Computed values

| Crystal | Symmetry | Case | Theory | Remark | Result | measured |
|---|---|---|---|---|---|---|
| strontium rhodium phosphide SrRhP | P2_13 | - | r2SCAN meta-GGA | - | cell volume per atom 21.2 A^3/atom | - |
| beta-SrCN2 | R-3m | - | HSE06 hybrid DFT | - | cell volume per atom 17.2 A^3/atom | volume = 17.12 Å³/atom (293 K, diffraction) |
| Ge2SbTe4 | C2/m | - | r2SCAN+rVV10 | - | second-highest principal plasma energy divided by the highest 0.89; total solar absorptance of a smooth, flat surface 45 %; light transmittance τv of a layer of thickness 200 nm under daylight illumination 0.00 %; localized surface plasmon resonance quality factor −ε1/ε2 at 555 nm 0.00; optical reflectance for 555 nm light 59 %; polarization contrast in reflectance at 555 nm 9 points | - |
| Zn4SeS3 | P-43m | (100) surface | r2SCAN+rVV10 | - | surface energy γ 0.86 J/m2 | - |
| La3Au3Bi4 | I-43d | (211) surface | r2SCAN meta-GGA | may be polar | surface energy γ 0.85 J/m2 | - |
| neodymium nickel manganese oxide Nd4Ni3MnO12 | P-1 | - | r2SCAN+U | - | calculated density 7.35 g cm⁻³; formation energy ΔEcp relative to the most competing phases 0 meV per atom | - |
| divanadium phosphide (V2P) | Pnma | - | r2SCAN meta-GGA | - | inverse absorption coefficient α⁻¹ at 30.4 nm from time-dependent density functional theory 29.2 nm; inverse absorption coefficient α⁻¹ at 58.4 nm from time-dependent density functional theory 9.2 nm; 30.4 nm reflectivity calculated with time-dependent DFT 0.21 %; 58.4 nm reflectivity calculated with time-dependent DFT 36.9 % | - |
| strontium dioxide (SrO2) | Immm | - | HSE06 hybrid DFT | - | a-axis lattice thermal conductivity at room temperature (BTE, HSE06) 4.77 W/m-K; bb component of the lattice thermal conductivity tensor at room temperature (BTE with HSE06 force constants) 4.13 W/m-K; HSE06 lattice thermal conductivity κ_lat in the c direction at room temperature from the phonon Boltzmann equation 6.63 W/m-K; Λ50 at room temperature (phonon BTE, HSE06) 21.5 nm; κL,avg (300 K, isotopically pure, BTE, HSE06) 5.18 W/m-K; τ_4ph⁻¹/τ_tot⁻¹ for heat-carrying phonons at room temperature (HSE06, Boltzmann equation) 31.7 % | - |
| Sc10Tl4O3 | I4/mmm | - | the Boltzmann equation for a metal (on r2SCAN's electron-phonon coupling, with PBEsol's spin-orbit correction) | - | r2SCAN electron mean free path at room temperature, including any spin-orbit correction 3.1 nm; phonon-limited electrical resistivity at room temperature 95.95 μΩ·cm; r2SCAN resistivity of a square wire of width 8 nm at room temperature, including any spin-orbit correction 90.5 μΩ·cm; Drude relaxation time at room temperature (r2SCAN, with any spin-orbit correction) 12.4 fs; resistivity anisotropy ρ_max/ρ_min (r2SCAN, with any spin-orbit correction) 3.03; electrical resistivity due to phonon scattering at room temperature in the direction of highest conductivity (r²SCAN plus any spin-orbit coupling correction) 74.50 μΩ·cm | - |
| nickel manganese oxide Ni34Mn3O40 | I4/mmm | - | r2SCAN+U | - | compression modulus 195 GPa | - |
| aluminium nitride (AlN) | Fm-3m | - | r2SCAN meta-GGA | - | total magnetic moment per atom 0.00 μ_B/atom | - |
| silver zinc oxide Ag2ZnO4 | I4_1/amd | - | r2SCAN+U | - | cell volume per atom 13.1 A^3/atom | - |